Simulation summary

compound	space group	case	experiment	functional	atomic volume [A^3/atom]
FePO3F	Cmc21	-	-	r2SCAN+U	11.9
TaNb4Si2B	Ima2	no spin	-	PBE	15.2
Ca4As3	I-43d	no spin	Ca4As3 (Pbam): volume = 25.64 Å³/atom (150 K, diffraction)	PBE	25.7
CsKSn2Bi2	P3m1	-	-	HSE06	41.4
MnCoPt2	I-4m2	-	-	r2SCAN+rVV10	14.0
Sn2(BO3)Cl	P321	-	-	PBE	19.1
GdVO4	I41/amd	-	volume = 13.86 Å³/atom (293 K, diffraction)	r2SCAN+U	13.8
NaInAl2Se4	I422	-	-	r2SCAN	24.7
Tl2ZnTe2	I-42d	-	-	r2SCAN+rVV10	31.9
Ca2MgP2	Ibam	-	-	LAK	23.6
Zr2Ti3Sb4Te	P-3m1	-	-	r2SCAN	23.3
NbMnAs	P4/nmm	-	-	r2SCAN	14.8
MgCd2Bi2	P-3m1	-	-	r2SCAN	28.6
LaNi4B4	P42/n	-	-	PBE	11.1
Cs3MnBr5	Cmcm	-	Cs3MnBr5 (I4/mcm): volume = 39.83 Å³/atom (diffraction)	r2SCAN	37.4
Tb3Ta2B10	C2/m	no spin	-	PBE	10.8